First-principles data

According to DFT-PBEsol, WOs$_2$Ga (P4/mmm, #123) has an average volume per atom of 14 Å^3/atom.
According to SevenNet-0 (machine-learned potential), MgB$_4$ (Pnma, #62) has an average volume per atom of 9 Å^3/atom. Experiment gives it a volume of 9.04 Å³/atom (diffraction).
According to vdW-DF-C09, ordered Sn$_{0.6}$Si$_{0.4}$ (R$\bar{3}$m, #166) (ε$_{biax}$ = +1% in the (0001) plane) has an average volume per atom of 30 Å^3/atom.
At the DFT-PBEsol level, TiMnO$_4$ (P2$_1$/c, #14) (ε$_{biax}$ = +1% in the (001) plane) shows an average volume per atom of 10 Å^3/atom.
At the PET-OMat-S (machine-learned potential) level, PtCuGaAl (F-43m) shows an average volume per atom of 14 Å^3/atom.
At the DFT-PBEsol level, MoNi2Zn (P4/mmm) shows an average volume per atom of 12 Å^3/atom.
According to MACE-MPA-0 (machine-learned potential), Ta$_2$Mn$_3$Al (P4/mmm, #123) (ε$_{biax}$ = -2.4% in the (110) plane) has an average volume per atom of 13 Å^3/atom.
According to MS-PBEl, Pd$_5$AuP (P4/mmm, #123) has an average volume per atom of 15 Å^3/atom.
At the WC level, L10 AuCu (P4/mmm, #123) (+0.8% [110] uniaxial strain) shows an average volume per atom of 14 Å^3/atom. When unstrained AuCu (P4/mmm) is measured, the volume is 14.39 Å³/atom (diffraction).
According to HSE06+D3, BiSbS3 (C2/m) has an average volume per atom of 26 Å^3/atom.
According to DFT (LDA), NiAs-type TiTe (P63/mmc) has an average volume per atom of 20 Å^3/atom. When it is measured, the volume is 20.34 Å³/atom (diffraction).
At the rev-vdW-DF2 level, SiSeS (Pm) (remark: doubtful: it relaxed to a cell whose proportions differ from the given one's by over 8%) shows an average volume per atom of 26 Å^3/atom.
At the HSE06+D3 level, SbF$_3$ (Ama2, #40) (remark: doubtful: two programs disagree under rev-vdW-DF2) shows an average volume per atom of 16 Å^3/atom. In experiments on it, the volume is 16.76 Å³/atom (diffraction).
At the GFN1-xTB (tight binding) level, ordered Al$_{0.875}$In$_{0.125}$P (P$\bar{3}$m1, #164) shows an average volume per atom of 18 Å^3/atom.
At the MACE-MPA-0 (machine-learned potential) level, wurtz-stannite AgCd$_2$GaS$_4$ shows an average volume per atom of 24 Å^3/atom. In experiments on it, the volume is 23.30 Å³/atom (293 K, diffraction).
According to DFT-PBEsol, YSeH (P$\bar{6}$m2, #187) has an average volume per atom of 16 Å^3/atom.
At the DFT (LDA) level, TiCuGa$_2$ (Cmcm, #63) shows an average volume per atom of 14 Å^3/atom.
According to DFT-HSE06, Mg2SnCdSe4 (C2/m) has an average volume per atom of 23 Å^3/atom.
At the DFT-PBEsol level, Nb3AlN2 (P63/mmc) shows an average volume per atom of 13 Å^3/atom.
At the DFT-r2SCAN level, Sc2O3 (C2/m) shows an average volume per atom of 12 Å^3/atom. Measurements on Sc2O3 (Ia-3) find a volume of 11.92 Å³/atom (diffraction).
According to DFT-r2SCAN, zinc-blende MnN (F-43m) has an average volume per atom of 9 Å^3/atom.
According to optB88-vdW, RbF5 (I41/amd) has an average volume per atom of 16 Å^3/atom.
According to rVV10, CaPb2Br6 (R-3m) has an average volume per atom of 34 Å^3/atom.
According to DFT-r2SCAN, WTi2O6 (P-31m) has an average volume per atom of 11 Å^3/atom.
At the DFT-HSE06 level, MoGe$_2$ (P6$_2$22, #180) (ε$_{biax}$ = +0.75% in the (0001) plane) shows an average volume per atom of 15 Å^3/atom. When unstrained MoGe2 (Pnma) is measured, the volume is 15.65 Å³/atom (diffraction).
According to MACE-MPA-0 (machine-learned potential), Hf3Ta4TiSi4 (Amm2) (+1% biaxial strain in the (001) plane) has an average volume per atom of 17 Å^3/atom.
According to r²SCAN+D3(BJ), Hf3PtS4Te4 (P2/m) (+2% biaxial strain in the (100) plane) has an average volume per atom of 27 Å^3/atom.
According to DFT-r2SCAN, TaPt$_6$Ge (P4/mmm, #123) has an average volume per atom of 16 Å^3/atom.
At the SevenNet-l3i5 (machine-learned potential) level, LuBiO$_2$ (R$\bar{3}$m, #166) (+0.75% [0001] uniaxial strain) shows an average volume per atom of 18 Å^3/atom.
At the PET-OMat-S (machine-learned potential) level, Ti$_3$MoAlCo (Amm2, #38) shows an average volume per atom of 15 Å^3/atom.
According to r²SCAN+D3(BJ), BeS (P$\bar{3}$m1, #164) has an average volume per atom of 16 Å^3/atom.
According to SCAN0, Rb$_2$CaMgSb$_2$ (P$\bar{4}$m2, #115) (-0.5% [001] uniaxial strain) has an average volume per atom of 37 Å^3/atom.